[PBEsol] ordered Hf0.5Ti0.5N (P4/mmm, #123), at 7.5 gigapascals: volume = 10.2 Å³/atom
[PBE] ordered Sc0.75Al0.25N (Pm, #6), -2% (010) biaxial strain: volume = 12.6 Å³/atom
[LDA] MoTiS4 (P-6m2, #187), at 6 gigapascals: volume = 15.9 Å³/atom
[PBE+U] Tl2Fe2F7 (Imma, #74): volume = 16.4 Å³/atom
[SevenNet-l3i5 (machine-learned potential)] face-centered cubic cobalt metal: volume = 10.9 Å³/atom; vs experiment: volume 11.13 Å³/atom (diffraction)
[PBEsol] PbP (Fm-3m, #225), at 4 gigapascals: volume = 22.2 Å³/atom
[PET-OMat-S+D3(BJ) (machine-learned potential)] ordered AlSe0.5S0.5 (P-6m2, #187): volume = 22.9 Å³/atom
[PET-OMat-S (machine-learned potential)] Cd2Li2NP (R3m, #160): volume = 16.1 Å³/atom
[PET-OMAD-S (machine-learned potential)] AlBiO3 (R3m, #160), at 2.5 gigapascals: volume = 10.9 Å³/atom
[PBE+D3(BJ)] PtHfSe3Te (P3m1, #156), -2% (0001) biaxial strain: volume = 23.1 Å³/atom
[PBE] Cu (Fm-3m): volume = 12.1 Å³/atom; vs experiment: volume 11.79 Å³/atom (293 K, diffraction)
[PBE] ordered Rb0.5Li0.5S (P3m1, #156): volume = 27.6 Å³/atom